Simulation summary

At the PBEsol level, fluorite-type AuIn₂ shows a DOS near E_F (about ±0.2 eV) of 0.349 states/eV per atom, a mean Fermi velocity ⟨v_F⟩ of 11.30 10⁵ m/s, a free-carrier plasma energy averaged over all directions of 7.397 eV and an orientation-averaged ρλ product of 11.13 10⁻¹⁶ Ω m².
According to PBE, HfNb2CN2 in P-3m1 has a formation energy from the elements of -1.20 eV/atom.
At the PBE level, fluorite-type ScH₂ (remark: without LO-TO splitting) shows a highest optical phonon frequency at Γ of 1192 1/cm.
According to rSCAN, hcp Tl has an atomic volume of 29.9 A^3/atom. Experimentally, it has a volume of 28.57 Å³/atom (297 K, diffraction).
According to bond-order (force field), wurtzite ZnTe (under 4.5 GPa) has an atomic volume of 25.7 A^3/atom. As measured, ZnTe (P63mc) at ambient pressure has a volume of 27.59 Å³/atom (diffraction).
At the LAK level, quartz (SiO₂) in P3₁21 shows an atomic volume of 12.5 A^3/atom. As measured, SiO2 (P3121) has a volume of 12.55 Å³/atom (diffraction).
According to PBEsol on HSE06 bands + SOC, cristobalite-type BPO4 in I-4 (at 16 GPa) (remark: doubtful) has an electron mobility parallel to c at 300 K of 160.4 cm²/(V s).
According to PET-MAD-S 1.6 (machine-learned potential), CsCl-type ScAg has an atomic volume of 20.0 A^3/atom. When it is measured, the volume is 19.86 Å³/atom (diffraction).
According to r²SCAN, α-Ta2C in P-3m1 has a DOS near E_F (about ±0.2 eV) of 0.220 states/eV per atom, a free-carrier plasma energy averaged over all directions of 3.809 eV, an unscreened plasma energy in the basal plane of 3.665 eV, a Drude plasma energy ħω_p along the c axis of 4.083 eV, an orientation-averaged ρλ product of 22.43 10⁻¹⁶ Ω m² and a ρλ figure of merit for basal-plane transport of 24.08 10⁻¹⁶ Ω m².
According to PBEsol, TiTaN2 in P-3m1 has a single-crystal elastic constant C13 of 181.6 GPa, a single-crystal elastic constant C33 of 709.1 GPa, a single-crystal elastic constant C44 of 216.4 GPa, a free-carrier plasma energy averaged over all directions of 4.982 eV, an unscreened plasma energy in the basal plane of 5.426 eV and a Drude plasma energy ħω_p along the c axis of 3.949 eV.
According to LDA, LiNCO in R3m (remark: doubtful) has a reciprocal of the direction-averaged inverse hole effective mass of 1.868 m0.
According to PET-OMAD-S (machine-learned potential), LiSbTe2 in R-3m has a single-crystal elastic constant C44 of 26.20 GPa, a Hill-averaged Poisson ratio of 0.208, a polycrystalline longitudinal elastic wave velocity v_l of 3.202 km s⁻¹, an isotropic aggregate V_S of 1.945 km s⁻¹ and a θ_D from the mean sound velocity of 212.5 K.
According to PBEsol, B2 MgAg (under 15 GPa) has a DOS near E_F (about ±0.2 eV) of 0.258 states/eV per atom, a mean Fermi velocity ⟨v_F⟩ of 13.18 10⁵ m/s, a free-carrier plasma energy averaged over all directions of 8.938 eV and an orientation-averaged ρλ product of 8.490 10⁻¹⁶ Ω m².
At the HSE06@PBE level, vacancy-ordered double perovskite Cs₂GeCl₆ (fixed Cs₂SnCl₆ cell) shows a calculated energy band gap of 3.57 eV.
According to PET-OMAD-S (machine-learned potential), LiMgN in F4̄3m has a bulk modulus B_0 of 103 GPa.
According to r²SCAN, LaRuGa in P4/nmm (remark: without LO-TO splitting) has a highest optical phonon frequency at Γ of 229 1/cm.
At the PBEsol level, rock-salt NbC shows an a-axis length of 4.448 Å, a volumetric mass density of 7.918 g/cm³ and an avg. NN distance r_NN of 2.224 Å. Experiment gives it a = 4.469 Å (NaCl type, 293 K) and a density of 7.788 g/cm³.
According to PBE, ordered Sn₀.₅Si₀.₅O₂ in Cmmm has an atomic volume of 10.2 A^3/atom.
According to PW91, rhombohedral BaTiO₃ in R3m (under 2.5 GPa) has an atomic volume of 13.1 A^3/atom. In the lab, BaTiO3 (R3m) at ambient pressure shows a volume of 12.84 Å³/atom (diffraction).
At the PW91 level, rock-salt ScAs in Fm3̄m ((001) biaxial strain, ε = +1%) shows a DOS near E_F (about ±0.2 eV) of 0.134 states/eV per atom.
According to HSE06@PBE, Ga₂AlN₃ in Imm2 has a calculated energy band gap of 3.79 eV. Experimentally, Ga2AlN3 (alloy, P63mc) has a band gap of 4.09 eV (film, photoluminescence peak).
According to PBEsol, hcp Cd in P63/mmc has an atomic volume of 21.2 A^3/atom. In experiments on it, the volume is 21.59 Å³/atom (diffraction).
At the SevenNet-0 (machine-learned potential) level, TaSiC₂ in P4̄m2 shows a formation energy from the elements of -0.05 eV/atom.
According to PBE+D3(BJ), cubic Li₂S has a lowest zone-center optical phonon frequency (negative if imaginary) of 359.9 1/cm.
According to MACE-MPA-0 (machine-learned potential), In₂ScN₃ in P3̄m1 has a lowest zone-center optical phonon frequency (negative if imaginary) of 91.65 1/cm.
According to PBEsol, antifluorite Ca₂Si (remark: without LO-TO splitting) has a highest optical phonon frequency at Γ of 222 1/cm.
According to PBEsol, Ti₃Ta₃Al₂ in R32 has a single-crystal elastic constant C33 of 196.6 GPa, a single-crystal elastic constant C44 of 73.30 GPa, a Hill-averaged Poisson ratio of 0.339, a polycrystalline longitudinal elastic wave velocity v_l of 4.897 km s⁻¹, an isotropic aggregate V_S of 2.417 km s⁻¹ and a θ_D from the mean sound velocity of 316.8 K.
According to PET-OMat-S (machine-learned potential), TaTiMoP₃ in P3m1 has a single-crystal elastic constant C44 of 161.2 GPa, a Hill-averaged Poisson ratio of 0.240, a polycrystalline longitudinal elastic wave velocity v_l of 6.480 km s⁻¹, an isotropic aggregate V_S of 3.792 km s⁻¹ and a θ_D from the mean sound velocity of 505.1 K.
According to PW91, Sc₂InAlN₄ in R3m has a calculated energy band gap of 0.96 eV.
At the PW91 level, TiAl₂ in I4/mmm shows a DOS near E_F (about ±0.2 eV) of 0.517 states/eV per atom and a mean Fermi velocity ⟨v_F⟩ of 4.604 10⁵ m/s.
According to GW (G0W0@PBE), 3C-SiC ((001) biaxial strain, ε = -2.4%) has a calculated lowest direct bandgap of 5.620 eV. Experimentally, unstrained SiC (cubic, F-43m) has a smallest direct gap of 6.0 eV (300 K).
According to GW (G0W0@PBEsol), half-Heusler NbFeSb has a calculated energy band gap of 0.36 eV. As measured, NbFeSb (F-43m) has a band gap of 0.51 eV (at an unstated temperature, from high-temperature transport measurements).